Q: What does r2SCAN+rVV10 give for CuNb$_2$S$_4$ (copper niobium sulfide) (P3m1, #156)?
A: The largest atomic moment is 0.08 μB, the magnetisation is 0.01 T and the size of the spin polarisation at Fermi level is 14 %.

Q: What does hybrid DFT (HSE06) give for CrVO4-type VPO$_4$ (Cmcm, #63)?
A: The largest atomic moment is 1.52 μB, the magnetisation is 0.00 T and the lead of parallel spins over the best other order is -21 meV per magnetic atom.
Measurements on it find an ordered moment of 0.8 μB (for V, at 2 K, by neutron diffraction, on a powder).

Q: What does r2SCAN+U give for Mg7ZnNi16O32 (I-42m)?
A: The shear modulus is 65 GPa and the Young's modulus is 173 GPa.

Q: What does DFT (r2SCAN) give for a (10$\bar{1}$4) slab of ScZn$_2$SbO$_6$ (R3, #146)?
A: The surface energy is 1.4 J/m2.

Task: estimate the r2SCAN+rVV10 result for CrGeS$_3$ (R$\bar{3}$, #148).
Answer: exfoliation energy 20.4 meV/Å² and exfoliation energy without the dispersion term 4.65 meV/Å²

Q: What does DFT (r2SCAN) give for Sc$_3$HfSi$_8$ (scandium hafnium silicide) (Pmm2, #25)?
A: The volume is 17 Å³/atom.

Q: What does DFT (r2SCAN) give for In2TeS4 (Pnna)?
A: The electronic permittivity by r2SCAN is 5.07.

Q: What does r2SCAN+U give for the (100) surface of rock-salt CrN (Fm-3m)?
A: The surface energy is 1.8 J/m2.